Simulation summary

1. ordered CdS0.75Te0.125Se0.125 in Pm: r2SCAN cell volume per atom 27.0 Å³ per atom
2. La1 O3 Y1 in R-3, R-3 atomic arrangement with 56% mixed pairs: r2SCAN cell volume per atom 15.9 Å³ per atom
3. ordered Cd0.2Hg0.6Mg0.2Se in Imm2, under an applied pressure of 4.5 GPa: PET-OMAD-S (machine-learned potential) cell volume per atom 26.0 Å³ per atom
4. Co1 Mo5 Ti2 in Pmmm: r2SCAN cell volume per atom 15.1 Å³ per atom
5. Nb7Co6 mu phase: r2SCAN cell volume per atom 14.1 Å³ per atom
6. In5 K7 O16 Sb4 in P2: SevenNet-0 (machine-learned potential) cell volume per atom 18.3 Å³ per atom
7. Cr4 Mo3 in C2/m, (001) biaxial strain, ε = +0.75%: PET-OMat-S (machine-learned potential) cell volume per atom 13.6 Å³ per atom
8. In2 O6 Pb1 Sn1 in R-3: r2SCAN cell volume per atom 15.9 Å³ per atom
9. Pt1 Se4 Ta1 in P2/m: r2SCAN+D3(BJ) cell volume per atom 22.7 Å³ per atom
10. Co4 Hf3 V1 in P4/mmm, (001) biaxial strain, ε = -1%: PBEsol cell volume per atom 14.2 Å³ per atom
11. Ru3Ni in Pmm2, +0.75% biaxial strain in the (001) plane: LAK cell volume per atom 13.5 Å³ per atom
12. Ca3BeN2O in P4/mmm: HSE06 cell volume per atom 14.2 Å³ per atom
13. CuAl2-type Mo2B, uniaxial [001] strain of +0.5%: PBEsol cell volume per atom 12.0 Å³ per atom; vs experiment: unstrained Mo2B (I4/mcm): volume = 12.15 Å³/atom (diffraction)
14. Cr3 Ru1 Ta2 in R-3m: PET-OMat-S (machine-learned potential) cell volume per atom 14.2 Å³ per atom
15. Ge1 O7 Sr3 Ti1 in I4mm: rigid-ion Morse (force field) cell volume per atom 12.7 Å³ per atom
16. Al2 Cu1 Ni2 Pt1 in Amm2, uniaxial [001] strain of +1.6%: HSE06 cell volume per atom 12.6 Å³ per atom
17. Ag2 Co1 Cu3 Sn2 in Pm, under an applied pressure of 2 GPa: r2SCAN cell volume per atom 15.1 Å³ per atom
18. C1 N1 Nb1 V1 in C2/m, under an applied pressure of 3 GPa: PBEsol cell volume per atom 9.8 Å³ per atom
19. P2 Pd8 Sb1 in C2/m, (100) biaxial strain, ε = -0.75%: r2SCAN cell volume per atom 15.3 Å³ per atom
20. Ge2 Ir3 Pd1 in P-6m2: PBEsol cell volume per atom 14.3 Å³ per atom
21. As1 Cd4 I1 Se2 in Ama2: MACE-MPA-0+D3(BJ) (machine-learned potential) cell volume per atom 31.1 Å³ per atom
22. Ba2 Ir1 O6 Sc1 in Fm-3m: PET-OMat-S (machine-learned potential) cell volume per atom 13.9 Å³ per atom
23. B4 In1 Mg1 in P6/mmm: PET-MAD-S 1.6 (machine-learned potential) (remark: doubtful: it relaxed to a cell whose proportions differ from the given one's by over 8%) cell volume per atom 10.6 Å³ per atom
24. cubic Sc2O3: PBEsol cell volume per atom 11.8 Å³ per atom; vs experiment: volume = 11.80 Å³/atom (diffraction)